Benchmark for TaN (P6/mmm)

Density: calculated: DFT-r2SCAN 14.07 g/cm³; DFT-PBE 13.86 g/cm³ | measured: 14.34 g/cm³ (B35 type)
Formation energy: calculated: DFT-PBE -0.715 eV/atom; DFT-r2SCAN -0.88 eV/atom | measured: -59 kcal/mol, or -1.28 eV/atom (formation enthalpy, B35 type, 298 K)
Volume: calculated: DFT-r2SCAN 11.51 Å³/atom; DFT-PBE 11.68 Å³/atom | measured: 11.31 Å³/atom (diffraction)